Computed values

Compound, Space group, Method, Result, experiment
Cd2Re2O7, Fd-3m, revPBE, net magnetic moment 0.0 μB/atom, -
galaxite (manganese aluminate), -, revTPSS, elastic constant C33 261 GPa; elastic constant C44 87.8 GPa; elastic constant C66 87.8 GPa, "C44 124.9 GPa (single crystal, Brillouin scattering)"